First-principles data

Crystal  Symmetry  Case  Theory  Remark  Mean atomic volume [Å3/atom]  measured
Sr2Bi2S5  C2/m  -  PBEsol  -  27.8  -
orthorhombic yttrium orthoaluminate  -  +1.2% uniaxial strain along [100]  SevenNet-l3i5 (machine-learned potential)  -  10.5  unstrained YAlO3 (P63/mmc): volume = 12.34 Å³/atom (diffraction)
Hf2ZrRh  P4/mmm  -  SevenNet-0 (machine-learned potential)  -  20.0  -
ordered LiIn0.5Al0.5SeS  C2  -  PBEsol  -  22.3  -
InGeTe2  R-3m  -1% uniaxial strain along [1-100]  PBEsol  -  27.3  -
AgSn2  Fm-3m  -  HSE06  -  25.6  -
HfCo2In  Fm-3m  -  OFR2  -  14.6  -
RbSc2Cl7  Cmmm  +1.5% biaxial strain in the (001) plane  r²SCAN  -  27.1  -
Ba2Cd2Au4ZnAg  C222  -  HSE06  -  25.2  -
Ca2MnN2  C2/m  -  LDA  not the ground state  14.4  -
CaSc2PdPt  Cmcm  -  r²SCAN  -  22.6  -
Cs3SO4Cl  P-43m  -  r²SCAN  -  28.3  -